DFT results

* CdSiP2 [I-42d], Te substituting for Si, 1 in 10: hybrid DFT (HSE06) computed widest band gap in the vicinity of the Fermi level 0.950 eV, computed ε(lowest unoccupied) − ε(highest occupied) 0.912 eV; vs experiment: undoped CdSiP2 (chalcopyrite, I-42d): band gap = 2.2 eV (298 K)
* Ba2LaTaO6 [R-3], Mg substituting for Ta, 1 in 4: RS-DDH computed widest band gap in the vicinity of the Fermi level 3.764 eV, computed ε(lowest unoccupied) − ε(highest occupied) 0.677 eV, total magnetization of the cell 3 μB, maximum atom-resolved spin moment 0.471 μB
* wurtzite-derived beta-copper gallium oxide: r2SCAN+rVV10 computed widest band gap in the vicinity of the Fermi level 0.282 eV, computed ε(lowest unoccupied) − ε(highest occupied) 0.282 eV; vs experiment: band gap = 1.47 eV (powder, diffuse reflectance absorption edge)
* alpha-arsenic selenide, substitutional cobalt impurity at the arsenic site (CoAs) (site 1 of 2), substituted fraction x = 1/16: r2SCAN+rVV10 computed widest band gap in the vicinity of the Fermi level 0.851 eV, computed ε(lowest unoccupied) − ε(highest occupied) 0.851 eV; vs experiment: undoped As2Se3 (monoclinic, P21/c): optical gap = 2.0 eV (single crystal, 10 K, direct-transition fit to absorption edge)
* ScAgTe2 [P-421m]: evGW0@r2SCAN computed widest band gap in the vicinity of the Fermi level 1.315 eV, computed ε(lowest unoccupied) − ε(highest occupied) 1.315 eV
* SrNa2O2 [P-3m1, no. 164], substitutional lanthanum impurity at the strontium site (LaSr), substituted fraction x = 1/6: WC computed widest band gap in the vicinity of the Fermi level 2.345 eV, computed ε(lowest unoccupied) − ε(highest occupied) 0.000 eV
* MnFrF3 [Pm-3m, no. 221]: hybrid DFT (HSE06) computed widest band gap in the vicinity of the Fermi level 5.843 eV, computed ε(lowest unoccupied) − ε(highest occupied) 5.843 eV, maximum atom-resolved spin moment 4.523 μB
* AlGa5P2As4 [Pmm2, no. 25], substitutional germanium impurity at the gallium site (GeGa) (site 4 of 5), substituted fraction x = 1/10: PBEsol+D3 computed widest band gap in the vicinity of the Fermi level 0.612 eV, computed ε(lowest unoccupied) − ε(highest occupied) 0.000 eV